Simulation summary

LAK gives CdMnTe₂ [No. 156] (pressurized to 1.5 GPa) a net magnetic moment μ of 1.25 Bohr magnetons per atom.
BLYP predicts that Pd2Si [Fm-3m] (+1.5% biaxial strain in the (001) plane, other dimensions held) has a near-Fermi-level density of states (DOS, window half-width ≈ 0.2 eV) of 0.612 states/eV per atom, an average band velocity magnitude at E_F of 5.803 10⁵ m/s, an E_strain of 4.946 meV/atom and a mean in-plane stress (negative in compression) of 3.050 GPa.
PBE0@PBE gives ordered Hf₀.₇₅Zr₀.₂₅O₂ [No. 1] ((001) in-plane biaxial strain of +1.5%, no out-of-plane cell relaxation) a theoretical direct band gap of 7.040 eV.
PET-OMAD-S (machine-learned potential) predicts that HfZrC2 [P4/mmm] has a volume per atom of 12.5 Å³ per atom.
Experimentally, WN (P-6m2) has a volume of 10.23 Å³/atom (diffraction). DFT-LDA predicts that WN (tungsten mononitride) [No. 186] has a volume per atom of 9.9 Å³ per atom.
DFT-LDA gives rock-salt germanium carbide [No. 225] a near-Fermi-level density of states (DOS, window half-width ≈ 0.2 eV) of 0.394 states/eV per atom, an average band velocity magnitude at E_F of 6.790 10⁵ m/s, a Hill shear modulus of 118.8 GPa, an E_VRH of 295.6 GPa, a stiffness matrix element C11 of 300.0 GPa and a stiffness matrix element C12 of 138.2 GPa.
When unstrained Ba2CaB2O6 (C2/m) is measured, the volume is 13.76 Å³/atom (diffraction). DFT (PBEsol) predicts that Ba2CaB2O6 [C2/m] (-2% biaxial strain in the (001) plane) has a volume per atom of 13.4 Å³ per atom.
DFT (PBE) gives ordered Sc₀.₅Ga₀.₅N [No. 123] a ΔE_f of -0.89 eV per atom.
DFT (PBE) gives VCrSe₂ [No. 12] a volume per atom of 18.1 Å³ per atom.
DFT (PBE) predicts that Co3Bi2S2 [C2/m] has a near-Fermi-level density of states (DOS, window half-width ≈ 0.4 eV) of 0.685 states/eV per atom, a spin polarization near the Fermi level of -12.98 % and a maximum local spin moment of 0.472 μ_B.
PET-OMAD-S (machine-learned potential) gives ordered In₀.₇₅Ga₀.₂₅P₀.₅As₀.₅ [No. 8] ((001) biaxial strain, ε = +3%) an E_strain of 13.89 meV/atom and a mean in-plane stress (negative in compression) of 2.811 GPa.
Experimentally, BaSeO3 (P21/m) has a = 4.677, b = 5.645, c = 6.851 Å (single crystal, single-crystal X-ray diffraction, on the paper's own axes). DFT (PBEsol) gives BaSeO₃ (barium selenite) [No. 11] a density of 5.153 g/cm3, an average nearest-neighbor distance of 1.918 Å, a unit-cell parameter a of 4.651 Å, a lattice parameter b of 5.636 Å, a lattice parameter c of 6.797 Å and a β (conventional cell) of 107.0 °.